Relaxed structures from a DFT study of Fe on Ta's site in SrBi2Ta2O9 (Cmc21)

They can include metastable forms and reference structures, such as a clean host or a free molecule. Learned potentials proposed many of the starting structures, and made any amorphous part.

A periodic cell (Bi36FeO162Sr18Ta35, charge -2, atomic moments summing to 4.9 μB), relaxed in r2SCAN with forces of up to 0.10 eV/Å left:
252
Lattice="12.5713 8.3291 0 12.5713 -8.3291 0 0 0 -16.6749" pbc="T T T"
Bi 7.533 -1.208 -16.3
Bi 17.607 -1.219 -16.297
Bi 20.136 1.572 -16.262
Bi 7.528 4.324 -16.302
Bi 17.595 4.348 -16.297
Bi 4.928 1.568 -16.172
O 10.442 -2.679 -15.533
O 14.696 -2.684 -15.515
O 2.116 0.058 -15.498
O 22.962 0.089 -15.537
O 14.691 2.848 -15.513
O 10.46 2.861 -15.52
O 10.845 -5.477 -15.388
O 14.281 -5.481 -15.403
O 10.886 0.058 -15.392
O 14.256 0.056 -15.396
O 10.888 5.618 -15.388
O 14.261 5.59 -15.401
O 6.295 -2.678 -15.107
O 18.848 -2.679 -15.118
O 6.266 0.089 -15.087
O 18.873 0.096 -15.103
O 6.303 2.867 -15.086
O 18.836 2.879 -15.103
O 12.459 -7.174 -14.071
O 12.572 -1.656 -14.077
O 8.632 -0.991 -14.1
O 16.516 -0.986 -14.108
O 4.019 1.819 -14.102
O 21.174 1.812 -14.131
O 12.574 3.909 -14.078
O 8.631 4.548 -14.104
O 16.518 4.554 -14.105
Ta 10.488 -6.941 -13.996
Sr 12.602 -4.214 -13.974
Ta 10.479 -1.383 -14.007
Ta 14.67 -1.377 -14.006
Fe 2.162 1.425 -13.994
Sr 12.572 1.401 -13.983
Ta 10.483 4.19 -14.007
Ta 14.669 4.183 -14.007
Sr 12.63 7.008 -13.983
Bi 7.554 -4.357 -13.521
Bi 17.535 -4.421 -13.516
Bi 5.025 -1.555 -13.514
Bi 20.107 -1.592 -13.513
Bi 7.544 1.209 -13.519
Bi 17.603 1.208 -13.522
O 10.441 -2.859 -12.738
O 14.703 -2.826 -12.712
O 2.082 -0.077 -12.695
O 22.961 -0.097 -12.738
O 10.455 2.695 -12.742
O 14.691 2.695 -12.738
O 10.83 -5.608 -12.597
O 14.267 -5.566 -12.603
O 10.887 -0.058 -12.615
O 14.254 -0.045 -12.624
O 10.884 5.498 -12.615
O 14.267 5.491 -12.614
O 6.301 -2.864 -12.323
O 18.836 -2.873 -12.308
O 6.277 -0.094 -12.319
O 18.872 -0.095 -12.326
O 6.3 2.675 -12.311
O 18.843 2.684 -12.323
Sr 12.62 -6.952 -11.274
O 16.537 -4.56 -11.294
O 8.611 -4.543 -11.305
Ta 14.673 -4.228 -11.267
O 12.553 -3.917 -11.29
O 3.96 -1.778 -11.324
O 21.194 -1.807 -11.311
Ta 2.114 -1.353 -11.277
O 8.63 0.995 -11.326
O 16.518 0.993 -11.333
O 12.572 1.643 -11.297
O 12.55 7.18 -11.284
Ta 10.469 -4.179 -11.224
Sr 12.583 -1.412 -11.205
Ta 10.478 1.378 -11.231
Ta 14.672 1.375 -11.231
Sr 12.581 4.17 -11.198
Ta 10.471 6.929 -11.229
Bi 17.606 -1.229 -10.752
Bi 7.532 4.339 -10.759
Bi 7.545 -1.216 -10.744
Bi 5.025 1.557 -10.743
Bi 20.113 1.568 -10.74
Bi 17.6 4.352 -10.749
O 10.444 -2.69 -9.956
O 23.013 0.076 -9.958
O 14.693 2.848 -9.956
O 10.451 2.853 -9.957
O 14.661 -2.709 -9.949
O 2.115 0.054 -9.916
O 10.879 -5.5 -9.834
O 14.264 -5.507 -9.828
O 10.881 0.055 -9.837
O 14.263 0.05 -9.844
O 10.866 5.599 -9.831
O 14.263 5.596 -9.845
O 18.874 0.083 -9.552
O 6.304 -2.686 -9.545
O 18.84 -2.694 -9.54
O 6.275 0.087 -9.545
O 6.297 2.858 -9.542
O 18.84 2.866 -9.545
O 16.522 -1.006 -8.553
O 12.569 -7.191 -8.517
Ta 10.482 -6.928 -8.457
O 12.565 -1.631 -8.513
Ta 14.674 -1.393 -8.47
O 8.624 -0.994 -8.546
O 3.945 1.775 -8.538
O 21.2 1.779 -8.549
O 12.567 3.915 -8.518
Ta 14.67 4.201 -8.47
O 8.619 4.547 -8.532
O 16.527 4.553 -8.545
Ta 14.667 -6.928 -8.45
Sr 12.581 -4.151 -8.441
Ta 10.473 -1.373 -8.449
Sr 12.581 1.399 -8.424
Ta 10.468 4.179 -8.448
Sr 12.585 6.95 -8.449
Bi 7.541 -4.348 -7.964
Bi 17.6 -4.347 -7.969
Bi 5.031 -1.568 -7.961
Bi 20.112 -1.574 -7.962
Bi 7.538 1.212 -7.964
Bi 17.6 1.202 -7.966
O 10.453 -2.858 -7.182
O 14.687 -2.854 -7.172
O 2.113 -0.067 -7.156
O 23.027 -0.081 -7.181
O 10.454 2.692 -7.18
O 14.681 2.706 -7.183
O 10.88 -5.609 -7.057
O 14.259 -5.605 -7.054
O 10.874 -0.054 -7.055
O 14.271 -0.055 -7.068
O 10.88 5.496 -7.056
O 14.267 5.505 -7.061
O 6.302 -2.871 -6.767
O 18.84 -2.872 -6.766
O 6.271 -0.092 -6.767
O 18.872 -0.098 -6.768
O 6.299 2.684 -6.767
O 18.845 2.677 -6.769
O 8.628 -4.555 -5.77
O 16.518 -4.554 -5.771
O 3.948 -1.777 -5.77
O 21.199 -1.777 -5.772
O 8.621 1.004 -5.769
O 16.525 1.005 -5.776
Ta 10.478 -4.177 -5.67
Ta 14.67 -4.178 -5.669
O 12.571 -3.914 -5.743
Sr 12.582 -1.391 -5.651
Ta 10.47 1.377 -5.67
Ta 14.673 1.379 -5.679
O 12.569 1.632 -5.745
Sr 12.58 4.152 -5.651
Ta 10.476 6.932 -5.67
Ta 14.67 6.931 -5.668
O 12.572 7.184 -5.742
Sr 12.573 -6.953 -5.647
Bi 7.539 -1.205 -5.171
Bi 17.599 -1.211 -5.176
Bi 5.027 1.568 -5.179
Bi 20.117 1.566 -5.181
Bi 7.534 4.339 -5.178
Bi 17.6 4.344 -5.176
O 10.456 -2.693 -4.407
O 14.687 -2.701 -4.398
O 2.115 0.072 -4.39
O 23.029 0.084 -4.405
O 10.456 2.858 -4.403
O 14.681 2.852 -4.4
O 10.883 -5.494 -4.273
O 14.263 -5.502 -4.279
O 10.877 0.056 -4.279
O 14.272 0.053 -4.285
O 10.88 5.608 -4.276
O 14.264 5.603 -4.28
O 6.296 -2.678 -3.985
O 18.845 -2.678 -3.99
O 6.267 0.1 -3.985
O 18.872 0.099 -3.99
O 6.296 2.869 -3.986
O 18.846 2.87 -3.991
O 12.574 -7.19 -2.97
O 12.572 -1.631 -2.97
O 8.626 -1.007 -2.999
O 16.522 -1.003 -2.991
O 3.945 1.77 -2.999
O 21.206 1.779 -2.994
O 12.569 3.913 -2.965
O 8.625 4.549 -2.992
O 16.524 4.542 -2.997
Ta 10.484 -6.928 -2.88
Ta 14.667 -6.928 -2.882
Sr 12.582 -4.15 -2.855
Ta 10.473 -1.375 -2.892
Ta 14.673 -1.385 -2.881
Sr 12.579 1.396 -2.875
Ta 10.476 4.179 -2.888
Ta 14.671 4.189 -2.879
Sr 12.582 6.95 -2.852
Bi 17.588 -4.359 -2.372
Bi 7.542 -4.345 -2.393
Bi 5.024 -1.559 -2.388
Bi 20.115 -1.568 -2.398
Bi 7.52 1.227 -2.372
Bi 17.607 1.212 -2.392
O 10.458 -2.863 -1.635
O 14.679 -2.848 -1.618
O 2.117 -0.079 -1.619
O 23.021 -0.097 -1.637
O 10.451 2.691 -1.625
O 14.687 2.696 -1.62
O 10.889 -5.619 -1.486
O 14.272 -5.602 -1.502
O 10.878 -0.058 -1.496
O 14.263 -0.051 -1.501
O 10.882 5.49 -1.497
O 14.269 5.498 -1.502
O 6.297 -2.876 -1.206
O 18.84 -2.872 -1.208
O 6.283 -0.123 -1.214
O 18.871 -0.105 -1.21
O 6.293 2.687 -1.193
O 18.843 2.683 -1.208
O 8.623 -4.544 -0.226
O 16.534 -4.544 -0.2
O 12.567 -3.914 -0.181
O 3.957 -1.769 -0.206
O 21.202 -1.797 -0.233
O 8.626 1.004 -0.199
O 16.518 1.003 -0.213
O 12.571 1.64 -0.188
O 12.564 7.197 -0.179
Ta 10.477 -4.177 -0.107
Ta 14.672 -4.204 -0.07
Ta 2.111 -1.357 -0.068
Sr 12.579 -1.404 -0.088
Ta 10.476 1.378 -0.109
Ta 14.67 1.376 -0.111
Sr 12.582 4.166 -0.089
Ta 10.474 6.935 -0.106
Sr 12.617 -6.941 -0.007

A periodic cell (Bi36FeO162Sr18Ta35, atomic moments summing to 2.8 μB), relaxed in r2SCAN:
252
Lattice="12.5713 8.3291 0 12.5713 -8.3291 0 0 0 -16.6749" pbc="T T T"
Bi 7.536 -1.204 -16.29
Bi 17.587 -1.202 -16.302
Bi 4.995 1.546 -16.335
Bi 20.098 1.57 -16.313
Bi 7.509 4.328 -16.28
Bi 17.59 4.357 -16.292
O 10.451 -2.696 -15.525
O 14.7 -2.72 -15.496
O 23.049 0.079 -15.516
O 14.694 2.848 -15.509
O 10.463 2.858 -15.524
O 14.298 -5.554 -15.356
O 10.852 -5.5 -15.396
O 14.267 0.044 -15.405
O 2.058 0.092 -15.426
O 10.887 0.053 -15.401
O 10.889 5.61 -15.397
O 14.265 5.6 -15.4
O 6.304 -2.683 -15.101
O 18.812 -2.698 -15.091
O 6.256 0.102 -15.103
O 18.868 0.091 -15.111
O 6.221 2.844 -15.088
O 18.836 2.875 -15.111
O 12.591 -7.146 -14.061
O 12.576 -1.647 -14.082
O 8.627 -0.994 -14.117
O 16.519 -0.998 -14.114
O 3.716 1.675 -14.069
O 21.186 1.757 -14.105
O 12.576 3.914 -14.08
O 8.624 4.545 -14.119
O 16.521 4.557 -14.112
Ta 10.458 -6.92 -14.014
Fe 14.582 -6.906 -14.004
Sr 12.592 -4.198 -13.997
Ta 10.476 -1.376 -14.013
Ta 14.668 -1.374 -14.011
Sr 12.574 1.402 -13.992
Ta 10.48 4.186 -14.013
Ta 14.67 4.187 -14.012
Sr 12.599 7.007 -14.002
Bi 7.524 -4.322 -13.523
Bi 17.579 -4.307 -13.499
Bi 20.105 -1.563 -13.525
Bi 5.013 -1.543 -13.526
Bi 7.53 1.224 -13.528
Bi 17.601 1.214 -13.52
O 14.275 -5.642 -12.686
O 10.453 -2.851 -12.738
O 14.704 -2.851 -12.734
O 23.037 -0.076 -12.745
O 2.056 0.015 -12.749
O 10.461 2.699 -12.746
O 14.691 2.714 -12.728
O 10.847 -5.604 -12.621
O 10.884 -0.055 -12.622
O 14.266 -0.049 -12.625
O 10.879 5.503 -12.625
O 14.27 5.53 -12.643
O 6.294 -2.857 -12.333
O 18.827 -2.877 -12.338
O 6.268 -0.087 -12.332
O 18.873 -0.093 -12.329
O 6.266 2.67 -12.341
O 18.835 2.693 -12.328
O 21.191 -1.78 -11.351
O 3.944 -1.738 -11.371
Sr 12.597 -6.949 -11.274
O 16.524 -4.561 -11.329
O 8.615 -4.534 -11.319
Ta 14.67 -4.199 -11.257
O 12.586 -3.953 -11.344
Ta 2.094 -1.341 -11.287
O 8.627 1.007 -11.34
O 16.52 1 -11.336
O 12.578 1.641 -11.304
O 12.566 7.184 -11.3
Ta 10.464 -4.179 -11.236
Sr 12.576 -1.41 -11.219
Ta 10.477 1.379 -11.237
Ta 14.67 1.38 -11.232
Sr 12.586 4.175 -11.22
Ta 10.47 6.933 -11.24
Bi 7.54 -1.202 -10.749
Bi 17.595 -1.198 -10.734
Bi 5.014 1.563 -10.739
Bi 20.111 1.578 -10.739
Bi 7.543 4.34 -10.729
Bi 17.596 4.357 -10.746
O 10.487 -2.7 -9.964
O 14.684 -2.732 -9.963
O 23.018 0.077 -9.964
O 14.695 2.85 -9.953
O 10.459 2.855 -9.963
O 14.267 -5.517 -9.863
O 14.271 0.043 -9.852
O 2.116 0.076 -9.948
O 14.3 5.629 -9.874
O 10.882 -5.498 -9.849
O 10.885 0.056 -9.845
O 10.869 5.609 -9.847
O 6.297 -2.67 -9.554
O 18.847 -2.676 -9.551
O 18.837 2.883 -9.551
O 6.274 0.098 -9.547
O 18.872 0.104 -9.546
O 6.297 2.87 -9.548
O 8.634 -1.002 -8.559
O 16.522 -1.007 -8.566
O 21.2 1.786 -8.56
O 8.625 4.547 -8.564
O 16.528 4.561 -8.551
O 12.572 -7.183 -8.524
Ta 10.479 -6.925 -8.461
Ta 14.666 -6.925 -8.455
O 12.583 -1.634 -8.528
Ta 10.481 -1.37 -8.454
Ta 14.671 -1.379 -8.457
O 3.945 1.784 -8.55
O 12.579 3.94 -8.546
Ta 10.479 4.183 -8.458
Ta 14.676 4.202 -8.469
Sr 12.581 6.956 -8.454
Sr 12.577 -4.156 -8.44
Sr 12.586 1.407 -8.435
Bi 7.543 -4.335 -7.965
Bi 17.6 -4.341 -7.96
Bi 5.031 -1.559 -7.963
Bi 20.113 -1.558 -7.958
Bi 7.543 1.213 -7.964
Bi 17.6 1.221 -7.959
O 10.462 -2.852 -7.184
O 14.693 -2.848 -7.172
O 2.117 -0.062 -7.166
O 23.029 -0.075 -7.184
O 10.473 2.701 -7.185
O 14.687 2.721 -7.178
O 10.878 -5.603 -7.064
O 14.265 -5.594 -7.069
O 10.889 -0.052 -7.064
O 14.285 -0.049 -7.071
O 10.88 5.5 -7.064
O 14.269 5.514 -7.071
O 6.303 -2.863 -6.768
O 18.844 -2.865 -6.767
O 6.277 -0.089 -6.764
O 18.872 -0.089 -6.768
O 6.302 2.685 -6.766
O 18.847 2.687 -6.772
O 16.521 -4.555 -5.771
O 8.627 -4.547 -5.773
O 3.948 -1.772 -5.772
O 21.2 -1.776 -5.775
O 8.635 1.005 -5.774
O 16.528 1.013 -5.774
Sr 12.57 -6.948 -5.652
Ta 10.477 -4.174 -5.673
Ta 14.671 -4.176 -5.671
O 12.576 -3.916 -5.743
Ta 10.482 1.379 -5.675
Ta 14.678 1.389 -5.667
O 12.584 1.63 -5.745
Ta 10.478 6.933 -5.674
Ta 14.671 6.934 -5.671
O 12.574 7.187 -5.745
Sr 12.587 -1.392 -5.648
Sr 12.584 4.158 -5.65
Bi 7.54 -1.21 -5.178
Bi 17.602 -1.204 -5.181
Bi 5.032 1.569 -5.18
Bi 20.117 1.572 -5.183
Bi 7.542 4.347 -5.182
Bi 17.597 4.349 -5.185
O 10.457 -2.692 -4.402
O 14.693 -2.71 -4.385
O 2.119 0.066 -4.377
O 23.028 0.082 -4.402
O 10.474 2.858 -4.404
O 14.691 2.856 -4.386
O 10.879 -5.496 -4.279
O 14.267 -5.504 -4.283
O 14.288 0.049 -4.282
O 10.885 0.056 -4.281
O 10.882 5.608 -4.281
O 14.271 5.604 -4.284
O 6.294 -2.675 -3.986
O 18.845 -2.679 -3.987
O 6.272 0.095 -3.982
O 18.875 0.097 -3.987
O 6.3 2.875 -3.981
O 18.842 2.875 -3.993
O 12.572 -7.187 -2.964
O 12.582 -1.635 -2.964
O 8.63 -0.998 -2.979
O 16.526 -1.011 -2.98
O 3.945 1.782 -2.986
O 21.2 1.787 -2.993
O 8.628 4.549 -2.992
O 16.53 4.558 -2.992
Ta 10.476 -6.926 -2.887
Ta 14.666 -6.924 -2.885
Sr 12.578 -4.156 -2.861
Ta 10.48 -1.37 -2.893
Ta 14.677 -1.387 -2.876
Sr 12.588 1.405 -2.872
O 12.582 3.936 -2.945
Ta 10.477 4.181 -2.893
Ta 14.676 4.203 -2.87
Sr 12.582 6.952 -2.854
Bi 7.531 -4.333 -2.411
Bi 17.587 -4.34 -2.407
Bi 5.013 -1.567 -2.393
Bi 20.113 -1.574 -2.395
Bi 7.537 1.21 -2.398
Bi 17.598 1.21 -2.409
O 10.484 -2.858 -1.621
O 14.687 -2.858 -1.586
O 23.013 -0.084 -1.623
O 2.121 -0.043 -1.579
O 10.461 2.693 -1.631
O 14.696 2.708 -1.612
O 10.883 -5.609 -1.495
O 14.261 -5.599 -1.498
O 10.888 -0.055 -1.501
O 14.269 -0.051 -1.503
O 10.874 5.5 -1.5
O 14.309 5.53 -1.486
O 6.292 -2.861 -1.207
O 18.841 -2.88 -1.206
O 6.252 -0.079 -1.198
O 18.871 -0.093 -1.21
O 6.267 2.662 -1.202
O 18.836 2.686 -1.216
O 16.522 -4.575 -0.216
O 8.618 -4.547 -0.218
O 21.195 -1.797 -0.191
O 3.953 -1.729 -0.172
O 8.629 1.003 -0.213
O 16.521 0.995 -0.212
O 12.579 1.641 -0.186
O 12.574 7.185 -0.191
Ta 10.464 -4.178 -0.115
Ta 14.673 -4.214 -0.074
O 12.584 -3.951 -0.139
Sr 12.579 -1.413 -0.091
Ta 10.48 1.379 -0.115
Ta 14.671 1.379 -0.114
Sr 12.588 4.171 -0.093
Ta 10.472 6.926 -0.112
Sr 12.596 -6.946 -0.042
Ta 2.103 -1.338 -0.049

A periodic cell (Bi36FeO162Sr18Ta35, charge +2, atomic moments summing to 4.7 μB), relaxed in r2SCAN with forces of up to 0.10 eV/Å left:
252
Lattice="12.5713 8.3291 0 12.5713 -8.3291 0 0 0 -16.6749" pbc="T T T"
Bi 5.114 1.518 -16.504
Bi 7.557 -1.207 -16.289
Bi 17.576 -1.183 -16.315
Bi 20.081 1.571 -16.333
Bi 7.524 4.342 -16.293
Bi 17.599 4.361 -16.3
O 10.467 -2.709 -15.511
O 14.709 -2.709 -15.518
O 22.984 0.07 -15.512
O 10.462 2.851 -15.512
O 14.703 2.854 -15.501
O 10.847 -5.525 -15.399
O 14.357 -5.537 -15.383
O 14.271 0.049 -15.407
O 2.058 0.14 -15.407
O 10.886 0.051 -15.407
O 10.861 5.6 -15.406
O 14.277 5.62 -15.397
O 6.338 -2.702 -15.107
O 18.815 -2.701 -15.074
O 6.263 0.117 -15.136
O 18.878 0.076 -15.111
O 6.214 2.844 -15.123
O 18.816 2.868 -15.117
Fe 14.338 -6.828 -14.139
O 12.578 -1.63 -14.082
O 8.624 -1.003 -14.148
O 16.528 -1.005 -14.122
O 21.125 1.753 -14.098
O 12.579 3.937 -14.081
O 8.616 4.541 -14.113
O 16.528 4.562 -14.106
O 12.495 -7.231 -14.031
Sr 12.553 -4.142 -14.015
Ta 10.473 -1.368 -14.017
Ta 14.675 -1.37 -14.02
Sr 12.575 1.404 -13.994
Ta 22.964 1.4 -14.012
Ta 10.463 4.174 -14.017
Ta 14.675 4.188 -14.016
Sr 12.527 6.931 -14.035
Bi 7.528 -4.342 -13.533
Bi 17.654 -4.219 -13.523
Bi 5.05 -1.58 -13.493
Bi 20.111 -1.523 -13.547
Bi 7.531 1.232 -13.546
Bi 17.6 1.214 -13.518
O 3.607 0.561 -13.049
O 14.29 -5.653 -12.766
O 14.702 -2.857 -12.753
O 2.338 0.131 -12.794
O 10.456 -2.842 -12.736
O 22.968 -0.084 -12.74
O 10.476 2.706 -12.734
O 14.682 2.738 -12.71
O 14.279 5.564 -12.653
O 10.818 -5.603 -12.635
O 10.869 -0.05 -12.626
O 14.286 -0.045 -12.63
O 10.881 5.508 -12.621
O 6.251 2.664 -12.382
O 6.323 -2.882 -12.306
O 18.851 -2.858 -12.349
O 6.304 -0.105 -12.341
O 18.882 -0.09 -12.332
O 18.829 2.691 -12.322
O 12.588 -3.972 -11.364
O 3.923 -1.747 -11.413
O 12.672 7.281 -11.437
O 16.518 -4.567 -11.34
O 8.609 -4.534 -11.309
Ta 14.674 -4.179 -11.261
O 21.199 -1.765 -11.297
O 8.621 1.023 -11.33
O 16.527 1.005 -11.333
O 12.582 1.615 -11.305
Sr 12.548 -6.9 -11.234
Ta 10.451 -4.174 -11.24
Sr 12.574 -1.406 -11.223
Ta 10.468 1.371 -11.233
Ta 14.674 1.375 -11.23
Sr 12.566 4.115 -11.241
Ta 10.458 6.925 -11.247
Ta 14.633 6.852 -11.147
Bi 7.554 -1.212 -10.742
Bi 17.593 -1.197 -10.724
Bi 5.031 1.575 -10.736
Bi 20.116 1.567 -10.745
Bi 7.572 4.34 -10.702
Bi 17.621 4.314 -10.742
O 10.497 -2.701 -9.963
O 14.683 -2.737 -9.976
O 2.151 0.077 -9.994
O 23.089 0.067 -9.968
O 10.483 2.862 -9.97
O 10.876 -5.496 -9.85
O 14.272 -5.53 -9.895
O 14.283 0.039 -9.851
O 14.688 2.846 -9.942
O 10.959 5.623 -9.865
O 10.875 0.053 -9.843
O 14.25 5.595 -9.823
O 18.857 -2.674 -9.556
O 6.299 -2.68 -9.55
O 6.281 0.09 -9.541
O 18.872 0.104 -9.545
O 6.322 2.878 -9.547
O 18.842 2.867 -9.546
O 16.528 -1.019 -8.575
O 3.954 1.785 -8.572
O 21.203 1.758 -8.571
O 8.662 4.574 -8.613
O 16.513 4.557 -8.557
O 12.59 -7.175 -8.531
Ta 10.481 -6.925 -8.46
Ta 14.671 -6.922 -8.466
O 12.59 -1.627 -8.527
Ta 10.479 -1.374 -8.453
Ta 14.673 -1.376 -8.45
O 8.632 -1.015 -8.545
O 12.593 3.907 -8.513
Ta 10.512 4.181 -8.462
Sr 12.582 -4.156 -8.444
Sr 12.582 1.38 -8.432
Ta 14.683 4.135 -8.407
Sr 12.558 6.971 -8.382
Bi 7.548 -4.332 -7.963
Bi 17.605 -4.333 -7.963
Bi 5.041 -1.557 -7.97
Bi 20.12 -1.546 -7.969
Bi 7.553 1.211 -7.963
Bi 17.605 1.219 -7.959
O 10.473 -2.853 -7.182
O 14.698 -2.859 -7.186
O 2.122 -0.081 -7.196
O 23.041 -0.077 -7.184
O 10.462 2.709 -7.187
O 14.726 2.685 -7.159
O 10.88 -5.606 -7.071
O 14.289 -5.601 -7.08
O 10.887 -0.05 -7.065
O 14.301 -0.06 -7.059
O 10.881 5.503 -7.066
O 14.274 5.492 -7.056
O 6.307 -2.867 -6.769
O 18.86 -2.869 -6.779
O 6.283 -0.093 -6.765
O 18.875 -0.09 -6.771
O 6.307 2.682 -6.776
O 18.845 2.687 -6.774
O 16.531 -4.55 -5.771
O 8.627 -4.545 -5.782
O 3.955 -1.768 -5.767
O 21.198 -1.771 -5.777
O 8.638 1.007 -5.764
O 12.592 1.633 -5.753
Sr 12.577 -6.943 -5.651
Ta 10.477 -4.175 -5.678
Ta 14.681 -4.173 -5.676
O 12.581 -3.928 -5.748
Ta 2.109 -1.395 -5.671
Sr 12.576 -1.402 -5.656
O 16.531 0.997 -5.746
Ta 10.485 1.38 -5.676
Ta 10.473 6.933 -5.668
O 12.577 7.19 -5.744
Ta 14.684 1.374 -5.641
Sr 12.576 4.161 -5.628
Bi 7.546 -1.222 -5.2
Bi 17.607 -1.208 -5.194
Bi 5.043 1.569 -5.193
Bi 20.116 1.571 -5.186
Bi 7.557 4.346 -5.2
Bi 17.597 4.347 -5.195
O 10.46 -2.7 -4.399
O 14.696 -2.702 -4.397
O 2.121 0.072 -4.384
O 23.021 0.081 -4.401
O 10.488 2.858 -4.399
O 14.698 2.853 -4.375
O 10.873 -5.501 -4.289
O 14.277 -5.503 -4.29
O 14.265 0.047 -4.274
O 10.887 0.056 -4.283
O 10.881 5.609 -4.282
O 14.276 5.61 -4.28
O 6.296 -2.677 -3.995
O 18.854 -2.684 -3.996
O 6.288 0.089 -3.992
O 18.875 0.094 -3.991
O 6.319 2.868 -4
O 18.838 2.875 -3.996
O 12.567 -7.178 -2.96
O 12.578 -1.635 -2.967
O 8.633 -0.991 -2.978
O 16.523 -1.008 -2.99
O 3.955 1.781 -2.973
O 21.188 1.789 -2.994
O 8.627 4.55 -2.994
O 16.53 4.583 -2.987
Ta 10.463 -6.922 -2.9
Ta 14.675 -6.914 -2.893
Sr 12.567 -4.157 -2.878
Ta 10.487 -1.37 -2.895
Ta 14.673 -1.366 -2.897
Sr 12.577 1.418 -2.864
O 12.591 3.95 -2.936
Ta 10.472 4.186 -2.891
Ta 14.677 4.211 -2.867
Sr 12.58 6.961 -2.86
Bi 17.611 -4.311 -2.452
Bi 7.587 1.198 -2.463
Bi 7.525 -4.324 -2.42
Bi 5.015 -1.571 -2.424
Bi 20.111 -1.564 -2.409
Bi 17.599 1.218 -2.425
O 10.49 -2.849 -1.609
O 14.677 -2.849 -1.61
O 23.012 -0.071 -1.616
O 2.1 -0.025 -1.57
O 10.469 2.705 -1.623
O 14.706 2.722 -1.603
O 10.867 -5.596 -1.508
O 14.256 -5.588 -1.511
O 10.891 -0.047 -1.507
O 14.274 -0.046 -1.507
O 10.872 5.513 -1.504
O 14.309 5.551 -1.479
O 18.844 -2.874 -1.215
O 6.293 -2.836 -1.216
O 18.871 -0.078 -1.216
O 6.256 -0.027 -1.214
O 6.313 2.677 -1.25
O 18.822 2.706 -1.22
O 16.529 -4.543 -0.285
O 8.613 -4.536 -0.211
O 21.175 -1.799 -0.196
O 3.948 -1.683 -0.17
O 8.632 1.008 -0.228
O 16.524 0.984 -0.206
O 12.585 1.645 -0.183
O 12.562 7.201 -0.158
Sr 12.55 -6.938 -0.121
Ta 10.458 -4.181 -0.116
Ta 14.696 -4.162 -0.142
O 12.592 -3.965 -0.128
Sr 12.573 -1.409 -0.096
Ta 23.021 -1.4 -0.119
Ta 2.1 -1.333 -0.061
Ta 10.477 1.378 -0.119
Ta 14.673 1.382 -0.114
Sr 12.583 4.175 -0.096

A periodic cell (Bi16FeO72Sr8Ta15, charge +3, net moment 4 μB), relaxed in HSE06 with forces of up to 0.22 eV/Å left:
112
Lattice="0 0 -11.1166 0 11.1055 -5.5583 12.5713 -2.7764 0" pbc="T T T"
O 10.53 8.375 -15.477
O 1.67 8.345 -15.443
O 6.225 8.533 -15.092
O 8.659 4.493 -14.13
O 0.037 6.695 -14.108
Sr 12.534 6.976 -14.068
O 3.913 7.445 -14.127
Ta 10.507 4.171 -14.027
Ta 2.044 7.008 -14
Bi 4.996 4.038 -13.481
Bi 7.545 6.745 -13.441
Bi 5.095 9.503 -13.42
O 10.564 2.729 -12.703
O 1.711 2.751 -12.654
O 2.1 5.518 -12.7
O 10.916 5.528 -12.662
O 1.679 8.314 -12.658
O 10.507 8.291 -12.732
O 6.242 2.646 -12.382
O 6.309 5.425 -12.314
O 6.291 8.172 -12.303
O 3.898 9.461 -11.596
O 0.148 10.076 -11.461
O 3.958 3.81 -11.429
O 8.641 1.027 -11.316
O 8.674 6.579 -11.313
Ta 10.48 6.93 -11.264
Sr 0.009 1.403 -11.241
Ta 10.464 1.362 -11.244
Sr 12.563 4.087 -11.232
Ta 2.113 4.181 -11.239
O 0.065 4.312 -11.223
Ta 2.03 9.67 -11.16
Bi 5.072 1.577 -10.912
Bi 7.48 -1.126 -10.76
Bi 7.517 4.308 -10.646
Bi 5.055 7.053 -10.648
O 10.56 8.368 -9.955
O 10.856 0.002 -9.867
O 1.974 0.081 -9.913
O 10.533 2.822 -9.947
O 2.146 5.591 -9.921
O 10.983 5.607 -9.908
O 1.738 8.37 -9.881
O 1.897 2.723 -9.834
O 6.242 0.172 -9.583
O 6.193 2.869 -9.568
O 6.239 8.474 -9.553
O 6.28 5.658 -9.532
O 8.577 -1.064 -8.555
O 8.675 4.545 -8.618
O 3.947 7.35 -8.55
Ta 10.37 -1.351 -8.47
O 0.052 1.171 -8.514
Fe 1.793 1.474 -8.541
Sr 0.002 4.177 -8.48
Ta 10.51 4.193 -8.482
O 0.059 6.719 -8.53
Ta 2.093 6.938 -8.392
Sr 12.566 6.976 -8.397
Bi 7.44 1.276 -7.986
Bi 5.021 4.112 -7.856
Bi 4.967 9.49 -7.912
O 3.438 0.654 -7.792
Bi 7.555 6.806 -7.845
O 2.262 0.129 -7.325
O 1.718 2.656 -7.27
O 10.533 2.757 -7.168
O 2.166 5.482 -7.16
O 10.483 8.295 -7.169
O 10.845 -0.022 -7.117
O 10.873 5.534 -7.112
O 1.721 8.299 -7.082
O 6.281 -0.138 -6.827
O 6.172 2.621 -6.845
O 6.277 5.445 -6.785
O 6.27 8.26 -6.741
O 8.628 1.078 -5.769
O 3.924 3.748 -5.825
O 0.079 4.353 -5.814
O 8.641 6.597 -5.819
O 12.56 7.169 -5.782
Sr 12.548 -1.329 -5.699
Ta 10.442 1.384 -5.707
Sr 12.548 4.159 -5.694
Ta 10.495 6.946 -5.69
O 3.91 9.359 -5.744
Ta 2.079 4.182 -5.637
Ta 2.069 9.771 -5.629
Bi 7.529 -1.209 -5.093
Bi 4.962 1.621 -5.132
Bi 7.548 4.377 -5.064
Bi 4.961 7.197 -5.087
O 2.168 0.044 -4.399
O 1.717 2.771 -4.362
O 10.544 2.817 -4.382
O 2.167 5.568 -4.362
O 10.884 0.043 -4.339
O 10.869 5.578 -4.325
O 6.288 0.138 -3.995
O 6.276 2.912 -4.002
O 6.311 5.742 -3.988
O 8.652 -1.023 -3.041
O 0.022 1.175 -2.973
O 3.93 1.816 -2.987
Ta 10.504 -1.368 -2.923
Ta 2.093 1.415 -2.885
Sr 12.564 1.385 -2.896
Bi 7.496 1.229 -2.467
O 2.109 -0.054 -1.611
O 10.876 -0.021 -1.544
O 6.238 -0.031 -1.204
